Simulation summary

[DFT-HSE06] CsVTe2 (space group C2/c): calculated band gap = 0.7 eV
[revM06] NaRhTe2 (space group P-3m1): calculated band gap = 2.1 eV
[r2SCAN+D3(BJ)-ATM] cubic LaAlO3 (space group Pm-3m): calculated band gap = 4.0 eV [measured: LaAlO3 (perovskite): band gap = 5.6 eV (d-state bandgap)]
[GLLB-SC] trigonal ordered Cd0.75Zn0.25Se (space group P3m1), cell parameters taken from Cd3ZnS4: calculated band gap = 1.8 eV
[DFT-PBEsol] trigonal ordered Sn0.25Si0.25Ge0.5 (space group P3m1), pressurized to 4.5 GPa: calculated band gap = 0.0 eV
[SG4] cubic Ti2RuRh (space group Fm-3m): calculated band gap = 0.0 eV
[DFT-r2SCAN] tetragonal BaO (space group P4_2/mnm): calculated band gap = 2.0 eV [measured: BaO (rocksalt, Fm-3m): band gap = 4.0 eV]
[DFT-HSE06] orthorhombic Sc3InAl2N6 (space group Pmmm): calculated band gap = 1.9 eV
[DD-r2SCANH] tetragonal MgS (space group P4/nmm): calculated band gap = 4.5 eV
[r2SCAN0] tetragonal CuZnHgBS4 (space group I-4): calculated band gap = 2.8 eV
[DFT-HSE06] trigonal AgC2N3, under uniaxial strain of +2% in the [1-100] direction: calculated band gap = 4.6 eV
[DFT-HSE06] tetragonal LiSrP (space group P4/nmm): calculated band gap = 1.5 eV
[rev-vdW-DF2] gamma-InSe (space group R3m): calculated band gap = 0.2 eV [measured: band gap = 1.32 eV (rhombohedral, indirect)]
[GW (G0W0@PBE)] rock-salt NaBr (space group Fm-3m): calculated band gap = 6.8 eV [measured: band gap = 7.5 eV (NaCl structure)]
[HSE03] tetragonal BaSr2Y (space group P4/mmm): calculated band gap = 0.0 eV
[optB88-vdW+U] rhombohedral CdHg4S4Se (space group R3m): calculated band gap = 0.0 eV
[PBEsol+D3(BJ)] tetragonal Cu2Bi2O2SSe (space group P4mm), under uniaxial strain of +2.4% in the [001] direction: calculated band gap = 0.6 eV [measured: unstrained BiCuOS0.5Se0.5 (alloy, P4/nmm): band gap = 0.89 eV (infrared diffuse reflectance)]
[DD-RSH-CAM] β-AgAlO2, strained +2.4% in shear between [001] and [010] (remark: doubtful: differences from other cells or methods may come from unequal k-meshes, smearings or other settings): calculated band gap = 4.0 eV [measured: unstrained AgAlO2 (Pna21): band gap = 2.83 eV]
[PBEsol0] NaGdSe2 (space group R-3m), -2.4% biaxial strain in the (0001) plane: calculated band gap = 2.7 eV
[DFT-HSE06] Ti3Cu4 (space group I4/mmm), +1% uniaxial strain along [001]: calculated band gap = 0.0 eV
[B3LYP] orthorhombic GaAlPSb (space group Pmm2): calculated band gap = 1.3 eV
[WC] trigonal ordered AlP0.5As0.5 (space group P3m1): calculated band gap = 1.6 eV
[DFT-HSE06] hexagonal ZnWN2 (space group P6_3/mmc), (10-10) in-plane biaxial strain of -2.25%: calculated band gap = 1.1 eV
[DFT-r2SCAN] Ga4CO4 (space group I-4): calculated band gap = 2.6 eV
[DFT-PBEsol] W3MoAl2C2 (space group P3m1), on the lattice of Nb3MoAl2C2: calculated band gap = 0.0 eV
[BLYP] NiAs-type NbS (space group P63/mmc): calculated band gap = 0.0 eV
[DFT-PBEsol] orthorhombic Mg2ZnO3 (space group Immm), pressurized to 8 GPa: calculated band gap = 3.1 eV
[evGW0@r2SCAN] monoclinic HgGa2S2Se2 (space group C2), pressurized to 2 GPa: calculated band gap = 2.5 eV
[DFT-HSE06] rhombohedral ZnSi (space group R-3m) (remark: doubtful: it relaxed to a cell whose proportions differ from the given one's by over 8%): calculated band gap = 0.0 eV
[r2SCAN+D4] monoclinic Sb2S3 (space group P2_1/c), (010) in-plane biaxial strain of -0.8%: calculated band gap = 1.8 eV [measured: unstrained Sb2S3 (Pnma): band gap = 1.7 eV (0 K)]
[GW (G0W0@r2SCAN)] RhBiSe (space group P213): calculated band gap = 0.9 eV
[DD-RSH-CAM] cubic FrCdCl3 (space group Pm-3m), strained +0.75% in shear between [110] and [001]: calculated band gap = 4.8 eV